rev-vdW-DF2 run on HfZrPtS6 (space group P3m1) finished: calculated direct band gap = 1.165 eV
TASK run on indium(II) sulfide (InS) (space group Pnnm), uniaxially strained by +3% along [100] (remark: doubtful) finished: hole eff. mass (directional harmonic avg.) = 0.694 m_0
HISS run on Ir4NbMg3 (space group I4/mmm) finished: mean density of states in a window of roughly ±0.4 eV centred on E_F = 0.207 states/eV per atom
HSE06+D3 run on BNH5F (space group Cmc2_1) finished: mass density = 1.250 g/cc, mean nearest-neighbour distance = 1.145 Å, b-axis length = 5.080 Å, c lattice constant = 7.361 Å, mean first-shell distance ⟨R⟩ for the F site = 1.439 Å
PBEsol run on TiRaLi2Se4 (space group I-42m) finished: enthalpy of formation = -1.3 eV atom⁻¹
PBEsol+DMFT run on Co5Y2P2 (space group P4/mmm), biaxially strained by +3% in the (001) plane finished: largest local d moment surviving at long times in the paramagnet = 0.531 Bohr magnetons, max. d-shell μ_inst = 1.488 Bohr magnetons, quasiparticle mass enhancement = 1.645
v2-sregTM run on W3CrTa4N4 (space group I4mm), biaxially strained by +1.5% in the (001) plane finished: mean density of states in a window of roughly ±0.4 eV centred on E_F = 0.312 states/eV per atom
LDA run on SnGe5 (space group Cm), at a pressure of 0.5 GPa finished: volume = 23 Å3/atom
r²SCAN run on VCsCl6 (space group F-43m) finished: relative total energy (R-3m phase taken as zero) = -5.40 meV/atom
LDA run on Nb2VSi2C5 (space group P3m1) (remark: doubtful: it includes the strain energy of another functional's geometry) finished: enthalpy of formation = 0.1 eV atom⁻¹
HSE06+BSE run on CH4N2O (space group Pnma) finished: binding energy of the lowest zero-momentum exciton = 2.433 eV, energy of the first bright exciton = 5.429 eV, RI at 589 nm (incl. excitons) = 1.686
vdW-DF2 run on UO2Br (space group Cmcm), +2.4% uniaxial strain along [100] finished: largest atomic spin magnetic moment = 1.078 Bohr magnetons, strain energy = 11.41 meV/atom, uniaxial stress σ (positive in tension) = 6.713 GPa
sX-LDA run on FeSc2CaSe6 (space group R-3) finished: calculated band gap = 0.0 eV
HSE06 run on ScKSeTe (space group R3m) finished: mass density = 4.125 g/cc, mean nearest-neighbour distance = 2.942 Å, lattice parameter along the a axis = 4.136 Å, c lattice constant = 23.69 Å, average Sc-site bond length (6 nearest neighbors) = 2.849 Å
PBEsol run on RbBrCl2 (space group R-3m), biaxially strained by +2% in the (0001) plane (remark: doubtful) finished: hole eff. mass (directional harmonic avg.) = 1.900 m_0
r²SCAN run on zinc tungsten oxide (ZnWO4) (space group P-1) finished: volume = 11 Å3/atom; vs measured: ZnWO4 (P2/c): volume 11.07 Å³/atom (293 K, diffraction)
CHGNet 0.3.0+D3(BJ) (machine-learned potential) run on C34H26 (space group P-1) (remark: without LO-TO splitting) finished: top zone-centre optical mode = 3210 cm-1
PBEsol run on Ni2PtTiSi4 (space group Pm), uniaxially strained by -1% along [001] finished: volume = 14 Å3/atom
HSE06 run on Al2HfF8 (space group C2/m), biaxially strained by -1% in the (010) plane finished: longest Hf–neighbour distance in the first coordination sphere = 1.998 Å, (010) out-of-plane strain = 0.306 %
r2SCAN+D3(BJ) run on C4H4N6S2 (space group C2/c) finished: wavenumber of the lowest-lying optical phonon at the Brillouin zone centre (negative if imaginary) = 51.69 cm-1
PBEsol run on GaAlCs2C4O12 (space group P-1), uniaxially strained by +1% along [100] finished: median optical transition energy = 11.99 eV, strain energy = 0.426 meV/atom, uniaxial stress σ (positive in tension) = 1.212 GPa
DD-r2SCANH run on α-quartz silicon(IV) oxide, +1.5% [0001]/[11-20] shear strain finished: calculated direct band gap = 10.66 eV; vs measured: unstrained SiO2 (P42/mnm): optical gap 8.75 eV (single crystal, 290 K, optical absorption threshold)
r2SCAN+D3(BJ) run on In3GaSe3S (space group Cm) finished: calculated band gap = 1.0 eV
MS-PBEl run on Co3LiC (space group Pm-3m) finished: mean density of states in a window of roughly ±0.2 eV centred on E_F = 0.310 states/eV per atom, spin polarisation of the electronic states near the Fermi level = -14.31 %, largest atomic spin magnetic moment = 1.612 Bohr magnetons